[r²SCAN+D3(BJ)] C2H5F6N2Sb (space group P21/c): theoretical smallest direct gap = 5.973 eV
[MACE-MPA-0 (machine-learned potential)] CoRh₃Ru₄ (space group Pm, no. 6): bulk modulus = 300 GPa
[WC] zinc telluride (ZnTe) (space group P6₄22, no. 181), -2.4% isotropic strain within the (112̄0) plane: mean electron mass = 0.06 electron masses [measured: unstrained ZnTe (cubic, F-43m): electron mass = 0.122 m_e]
[PBEsol+DMFT] Al₅PdCo₂Ir₂ (space group C2/m, no. 12): largest lasting moment of a d shell in the paramagnet = 0.416 μB, largest instantaneous moment of a d shell = 1.379 μB, mass enhancement of the quasiparticles = 1.542
[GLLB-SC] B8 beryllium selenide: mean electron mass = 0.39 electron masses
[r²SCAN+D3(BJ)] GaSb₃S₃Te₃ (space group Pm, no. 6): reflectance at 589 nm = 53.81 %, refractive index at 589 nm = 4.637, extinction coefficient at 589 nm = 2.895, refractive index at 193 nm = 1.192, extinction coefficient at 193 nm = 1.718
[HSE06+D3] GaAlTe₂ (space group Cm, no. 8): volume = 31.2 Å³ per atom
[r²SCAN+D3(BJ)] C₁₀H₆N₂O₄ (space group P1̄, no. 2): volume = 10.0 Å³ per atom [measured: volume = 10.78 Å³/atom (diffraction)]
[LDA (VWN)] AsSb (space group P6₃mc, no. 186) (remark: doubtful: it includes the strain energy of another functional's geometry): energy relative to the C2/m structure = 189.9 meV/atom
[r²SCAN+D4] CH₆F₆N₃Bi (space group R3̄m, no. 166): volume = 10.3 Å³ per atom
[rVV10] C₃H₂₀N₄Se₁₀ (space group Fmm2, no. 42), in the C₃H₂₀N₄S₁₀ lattice: theoretical smallest direct gap = 1.040 eV
[SevenNet-l3i5+D3(BJ) (machine-learned potential)] GeCl₃F₃Si (space group C2/m, no. 12): volume = 24.0 Å³ per atom
[r2SCAN] Mg₄ZnS₂Se₃ (space group I4̄m2, no. 119): energy of formation = -1.39 eV per atom
[r2SCAN] SnZn₃Cu₁₂ (space group P4/mmm, no. 123), at a pressure of 4 GPa: lattice constant a = 3.689 Å, lattice constant c = 14.30 Å, density = 9.194 g/cm³, mean distance to the nearest neighbour = 2.540 Å, shortest distance from Zn to its first shell of neighbours = 2.527 Å, longest distance from Zn to its first shell of neighbours = 2.609 Å
[HSE06+D3] LaH₂Br (space group R3̄m, no. 166), +0.75% shear, axes [112̄0] and [0001]: mean distance to the nearest neighbour = 2.524 Å, shortest distance from H to its first shell of neighbours = 2.334 Å, longest distance from H to its first shell of neighbours = 2.692 Å
[PBEsol] Sn₂Cu₂Ca (space group C2/m, no. 12): elastic Debye temperature = 265.7 K